Computed values

compound; space group; system; method; mean atomic volume [Å³/atom]; observed
Zr2SiGeO8; Pmmm, No. 47; -0.5% biaxial strain in the (010) plane; GGA-PBEsol; 10.8; -
Cr4S3Se3; R3; +1.6% uniaxial strain along [0001]; GGA-PBEsol; 17.1; -
Al3PAsSb; P3m1, No. 156; at 6 GPa; GGA-PBE; 22.8; -
Ge4STe3; Pm; +3% biaxial strain in the (010) plane; rev-vdW-DF2; 27.5; -
tantalum(V) oxide (Ta2O5); Pmm2, No. 25; -1.6% uniaxial strain along [010]; PET-OMat-S+D3(BJ) (machine-learned potential); 12.5; unstrained Ta2O5 (Pmmm): volume 12.73 Å³/atom (diffraction)
Ag2ClBr; Amm2, No. 38; -; PET-MAD-S 1.6 (machine-learned potential); 22.2; -
rock-salt indium mononitride; -; -; TPSS; 12.9; InN (P63mc): volume 15.39 Å³/atom (diffraction)
silicon(IV) oxide (SiO2); I4_1/amd, No. 141; -; GGA-PBEsol; 8.6; SiO2 (P3121): volume 12.58 Å³/atom (diffraction)
Cr3Te4; C2/m; spins ferromagnetic; GGA-PBEsol; 23.0; -
MgNiO2; R-3m, No. 166; +1.2% biaxial strain in the (0001) plane; MACE-MPA-0 (machine-learned potential); 9.8; -
KNbO3; P4mm; +0.75% biaxial strain in the (001) plane; MACE-MPA-0 (machine-learned potential); 13.8; unstrained KNbO3 (P4mm): volume 12.98 Å³/atom (diffraction)
Sn4SeTe3; P4/mmm, No. 123; -4.5% biaxial strain in the (001) plane; PET-OMat-S (machine-learned potential); 29.1; -
TiO2; P6222; -; r²SCAN; 19.8; TiO2 (P42/mnm): volume 10.41 Å³/atom (diffraction)
lanthanum yttriate (LaYO3); P-3m1, No. 164; -; r²SCAN; 15.0; -
Pt6Ge2Si; P-6; -1.6% biaxial strain in the (11-20) plane; r²SCAN; 15.2; -
SnSi4Ge5; I-4, No. 82; +2% uniaxial strain along [100]; GGA-PBEsol; 22.8; -